Crystal	Symmetry	Case	Method	Remark	Result	lab value
LaY<sub>3</sub>P<sub>4</sub>	Pm-3m, #221	-	vdW-DF-C09	doubtful: it includes the strain energy of another functional's geometry	energy of mixing ΔE<sub>mix</sub> (reference states: LaP and YP, both in space group Fm-3m) 41.41 meV atom⁻¹	-
WNi<sub>2</sub>	Immm, #71	-2% isotropic strain within the (001) plane	optB88-vdW	-	electronic DOS in a window of about ±0.2 eV centered on the Fermi energy 0.580 states/eV per atom; mean magnitude of the group velocity on the Fermi surface 4.214 10⁵ m/s	-
Rh<sub>2</sub>In<sub>3</sub>	P-3m1, #164	under 4 GPa	r2SCAN	without LO-TO splitting	highest optical phonon frequency at Γ 208 1/cm	-
WPt<sub>2</sub>Cu	P4/mmm, #123	-	EAM (force field)	-	V/N 15 A^3/atom	-
LaCu<sub>2</sub>SnGe	I4mm, #107	-	HSE06	-	heat of formation -0.6 eV atom⁻¹	-
CuPt	Pmma, #51	-	HISS	-	theoretical E<sub>gap</sub> 0.0 eV	-
MgHg2Zn2Te5	R3m	-	r2SCAN	without LO-TO splitting	highest optical phonon frequency at Γ 273 1/cm	-
Sr2AsBr	R-3m	+1.2% biaxial strain in the (0001) plane	HSE06	-	theoretical E<sub>gap</sub> 2.1 eV	-
potassium azide	R-3m, #166	-	BLYP+D3(BJ)	-	V/N 20 A^3/atom	KN3 (I4/mcm): volume 16.62 Å³/atom (diffraction)
Ca4P2IBr	P2/m	-	PBEsol	-	minimum optical phonon frequency ω<sub>min</sub> at the Γ point (imaginary modes negative) 56.87 1/cm	-
TiVP	P-62m, #189	-	PBEsol+SOC	-	electronic DOS in a window of about ±0.2 eV centered on the Fermi energy 1.246 states/eV per atom	-
Ba2LiAuAs2	P-6m2	-1% biaxial strain in the (10-10) plane	PBEsol	-	V/N 26 A^3/atom	-